r²SCAN predicts that the (101) surface of TiFe5 (space group Cmmm) has a work function of 3.7 eV.
r²SCAN predicts that a (0001) slab of trigonal Sn₂Rh₃ (space group P3̄m1) has a work function of 4.7 eV.
r²SCAN predicts that a (150) slab of orthorhombic Ga₂Ag₄Ba (space group Cmmm) has a work function of 3.5 eV.
r²SCAN predicts that the (100) surface of FeSi2 (space group P4/mmm) has a work function of 4.5 eV. When FeSi2 (Cmce) is measured, the work function is 4.7 eV (film, ultraviolet photoelectron spectroscopy).
r2SCAN+rVV10 predicts that a (031) slab of orthorhombic AlScY (space group Cmcm) has a work function of 3.2 eV.
r²SCAN gives a (130) slab of orthorhombic NiHf₄N₂ (space group Cmcm) (spin-unpolarized) a work function of 3.8 eV.
r²SCAN gives the (110) surface of V6FeNi (space group Pm-3) a work function of 3.6 eV.
r²SCAN predicts that a (105) slab of tetragonal Co₂USi₂ (space group I4/mmm) has a work function of 3.8 eV.
r²SCAN predicts that a (331) slab of cubic Ni₂Zr (space group Fd3̄m) (spin-unpolarized) has a work function of 3.9 eV.
r2SCAN+rVV10 predicts that a (101̄2) slab of hexagonal Sc₃TlN₂ (space group P6₃/mmc) has a work function of 3.2 eV.
r²SCAN predicts that a (100) slab of tetragonal RuZr₄Te₄ (space group I4/m) has a work function of 3.7 eV.
r²SCAN gives a (211̄) slab of monoclinic Ir₂Ni₃ (space group C2/m) a work function of 5.2 eV.
r²SCAN gives a (213̄1) slab of rhombohedral CuPd₃Ca₂ (space group R3̄m) a work function of 3.2 eV.
r²SCAN predicts that a (112̄1) slab of hexagonal Nd₅Ge₃C (space group P6₃/mcm) has a work function of 2.5 eV.
RPBE predicts that a (023) slab of triclinic Pd₁₃Ge₂ (space group P1̄) has a work function of 4.8 eV.
r²SCAN predicts that a (010) slab of monoclinic Zr₂Sc₆N (space group C2/c) has a work function of 3.2 eV.